Relaxed structures from a DFT study of interstitial Cl in Dy2O3 (Ia-3)

They can include metastable forms and reference structures, such as a clean host or a free molecule. Learned potentials proposed many of the starting structures, and made any amorphous part.

A periodic cell (ClDy32O48, charge +2, net moment 1 μB), relaxed in HSE06 with forces of up to 0.21 eV/Å left:
81
Lattice="0 0 -10.5989 0 10.5989 0 10.5989 0 0" pbc="T T T"
Dy 7.936 2.289 -10.567
Dy 2.694 3.009 -10.577
Dy 0.011 5.315 -10.564
Dy 7.95 7.614 -10.592
Dy 2.689 8.267 -10.589
Dy 0.015 10.563 -10.56
Dy 5.327 10.59 -10.59
O 3.821 1.373 -9.561
O 6.795 3.928 -9.576
O 1.521 6.667 -9.572
O 9.105 9.231 -9.559
O 6.339 6.801 -9.252
O 9.585 1.502 -9.207
O 1.065 3.807 -9.203
O 4.271 9.106 -9.228
O 6.689 1.035 -9.089
O 3.944 4.27 -9.121
O 9.243 6.35 -9.068
O 1.4 9.568 -9.099
Dy 0.021 7.991 -8.367
Dy 5.302 2.652 -8.334
Dy 3.007 0.005 -7.961
Dy 2.375 5.328 -7.979
Dy 7.581 5.316 -7.979
Dy 8.284 10.579 -7.954
Dy 0.002 2.663 -7.599
Dy 5.32 7.958 -7.621
O 1.395 1.079 -6.755
O 9.193 4.298 -6.766
O 3.964 6.363 -6.79
O 1.173 6.96 -6.773
O 6.683 9.557 -6.777
O 4.31 1.5 -6.683
O 6.283 3.822 -6.712
O 9.565 9.018 -6.664
O 9.088 1.336 -6.358
O 6.824 6.676 -6.351
O 3.82 9.249 -6.358
O 1.553 4.003 -6.324
Dy 10.52 5.753 -5.592
Dy 2.795 2.308 -5.352
Dy 7.787 2.91 -5.426
Dy 10.588 10.511 -5.363
Dy 5.317 5.329 -5.291
Dy 2.721 7.659 -5.287
Dy 7.905 8.301 -5.278
Dy 5.301 10.572 -5.288
Cl 0.157 3.38 -4.726
O 6.765 1.349 -4.262
O 3.842 3.931 -4.262
O 9.06 6.638 -4.227
O 1.526 9.275 -4.228
O 1.01 1.472 -3.858
O 1.32 6.375 -3.906
O 4.258 6.8 -3.919
O 6.335 9.102 -3.912
O 3.904 1.059 -3.803
O 9.39 3.317 -3.775
O 6.735 4.224 -3.835
O 9.242 9.543 -3.803
Dy 5.316 2.657 -2.975
Dy 0.009 7.959 -2.955
Dy 2.953 5.296 -2.688
Dy 7.62 0.003 -2.64
Dy 8.264 5.303 -2.597
Dy 2.396 10.539 -2.58
Dy 5.318 7.931 -2.304
Dy 0.035 2.576 -2.014
O 1.376 4.262 -1.462
O 6.697 6.324 -1.514
O 3.96 9.538 -1.495
O 9.228 0.987 -1.42
O 6.353 1.495 -1.366
O 4.245 3.812 -1.393
O 9.554 6.789 -1.361
O 1.073 9.074 -1.35
O 3.799 6.657 -1.075
O 1.549 1.328 -1
O 9.116 3.913 -1.022
O 6.81 9.217 -1.048
Dy 5.297 5.299 -0.027

A periodic cell (ClDy32O48, charge +3), relaxed in DD-RSH-CAM with forces of up to 0.23 eV/Å left:
81
Lattice="0 0 -10.5989 0 10.5989 0 10.5989 0 0" pbc="T T T"
Dy 7.919 2.287 -10.57
Dy 2.697 3.012 -10.582
Dy 0.021 5.347 -10.566
Dy 7.952 7.613 -10.577
Dy 2.695 8.261 -10.574
Dy 0.01 10.542 -10.561
Dy 5.333 10.583 -10.588
O 3.812 1.368 -9.576
O 6.824 3.932 -9.556
O 1.518 6.676 -9.555
O 9.121 9.208 -9.55
O 9.576 1.493 -9.227
O 1.051 3.805 -9.224
O 6.373 6.773 -9.216
O 4.277 9.105 -9.227
O 6.69 1.036 -9.107
O 3.936 4.261 -9.124
O 1.399 9.566 -9.091
O 9.261 6.324 -9.044
Dy 5.31 2.652 -8.369
Dy 0.03 7.975 -8.343
Dy 2.381 5.332 -7.979
Dy 3.013 10.595 -7.966
Dy 8.262 10.56 -7.973
Dy 7.613 5.31 -7.94
Dy 0.004 2.643 -7.628
Dy 5.321 7.948 -7.623
O 3.958 6.368 -6.769
O 6.681 9.541 -6.764
O 1.413 1.107 -6.724
O 4.382 1.466 -6.723
O 6.241 3.847 -6.734
O 1.157 6.937 -6.731
O 9.574 9.035 -6.667
O 9.228 4.215 -6.573
O 9.065 1.299 -6.376
O 1.53 3.992 -6.357
O 3.812 9.238 -6.368
O 6.834 6.68 -6.347
Dy 2.91 2.41 -5.467
Dy 7.667 2.836 -5.47
Dy 0.034 5.669 -5.498
Dy 10.578 10.467 -5.426
Dy 5.337 5.365 -5.275
Dy 2.726 7.675 -5.28
Dy 7.924 8.285 -5.277
Dy 5.278 10.531 -5.274
Cl 10.597 3.09 -4.787
O 3.868 3.971 -4.259
O 6.7 1.321 -4.24
O 9.102 6.624 -4.219
O 1.518 9.332 -4.224
O 0.961 2.105 -4.034
O 3.815 1.105 -3.85
O 1.353 6.387 -3.855
O 4.263 6.823 -3.907
O 6.358 9.084 -3.904
O 9.349 3.075 -3.848
O 6.752 4.194 -3.845
O 9.262 9.57 -3.823
Dy 5.293 2.654 -2.967
Dy 0.007 7.975 -2.944
Dy 2.983 5.313 -2.658
Dy 7.622 -0.001 -2.642
Dy 8.232 5.33 -2.6
Dy 2.418 10.526 -2.569
Dy 5.328 7.934 -2.29
Dy 0.001 2.621 -1.923
O 1.375 4.279 -1.459
O 6.696 6.326 -1.501
O 3.96 9.542 -1.5
O 9.228 0.994 -1.416
O 6.348 1.489 -1.371
O 4.255 3.823 -1.38
O 9.544 6.804 -1.356
O 1.093 9.079 -1.347
O 1.533 1.34 -1.066
O 3.824 6.666 -1.05
O 9.099 3.94 -1.045
O 6.82 9.215 -1.04
Dy 5.308 5.302 0

A periodic cell (ClDy32O48, charge +2, net moment 1 μB), relaxed in DD-RSH-CAM with forces of up to 0.17 eV/Å left:
81
Lattice="0 0 -10.5989 0 10.5989 0 10.5989 0 0" pbc="T T T"
Dy 7.939 2.29 -10.565
Dy 2.698 3.011 -10.574
Dy 0.015 5.316 -10.563
Dy 7.951 7.615 -10.595
Dy 2.691 8.266 -10.585
Dy 0.016 10.562 -10.551
Dy 5.337 10.588 -10.588
O 3.828 1.373 -9.563
O 6.794 3.925 -9.575
O 1.514 6.671 -9.574
O 9.107 9.227 -9.558
O 6.342 6.803 -9.254
O 9.583 1.503 -9.204
O 1.068 3.809 -9.21
O 4.271 9.113 -9.228
O 6.689 1.04 -9.088
O 3.948 4.27 -9.126
O 9.242 6.347 -9.076
O 1.401 9.563 -9.096
Dy 0.021 7.984 -8.368
Dy 5.298 2.654 -8.334
Dy 3.007 0.008 -7.965
Dy 2.384 5.332 -7.978
Dy 7.58 5.317 -7.98
Dy 8.282 10.578 -7.959
Dy 0.005 2.678 -7.594
Dy 5.321 7.961 -7.626
O 1.393 1.085 -6.751
O 9.186 4.296 -6.76
O 3.968 6.372 -6.789
O 1.181 6.965 -6.774
O 6.683 9.558 -6.775
O 4.297 1.507 -6.68
O 6.278 3.825 -6.718
O 9.557 9.013 -6.672
O 9.093 1.335 -6.361
O 6.817 6.68 -6.354
O 3.823 9.253 -6.364
O 1.555 4.016 -6.348
Dy 10.543 5.733 -5.594
Dy 2.783 2.317 -5.356
Dy 7.777 2.906 -5.433
Dy 10.581 10.495 -5.386
Dy 5.316 5.332 -5.295
Dy 2.724 7.665 -5.292
Dy 7.905 8.295 -5.28
Dy 5.297 10.575 -5.288
Cl 0.128 3.381 -4.66
O 6.755 1.354 -4.263
O 3.837 3.934 -4.262
O 9.073 6.631 -4.229
O 1.523 9.284 -4.223
O 1.327 6.389 -3.907
O 4.261 6.802 -3.92
O 6.338 9.108 -3.913
O 3.897 1.067 -3.808
O 1.001 1.406 -3.846
O 9.357 3.268 -3.758
O 6.733 4.224 -3.84
O 9.241 9.54 -3.816
Dy 5.312 2.66 -2.975
Dy 0.007 7.963 -2.954
Dy 2.954 5.303 -2.688
Dy 7.625 0.007 -2.646
Dy 8.263 5.303 -2.598
Dy 2.404 10.534 -2.57
Dy 5.323 7.933 -2.305
Dy 0.036 2.576 -2
O 1.379 4.257 -1.461
O 6.7 6.327 -1.514
O 3.966 9.536 -1.488
O 9.232 0.989 -1.41
O 6.359 1.496 -1.37
O 4.244 3.82 -1.395
O 9.553 6.785 -1.363
O 1.08 9.079 -1.347
O 3.806 6.662 -1.076
O 6.817 9.219 -1.055
O 1.55 1.328 -1
O 9.12 3.914 -1.024
Dy 5.301 5.299 -0.029
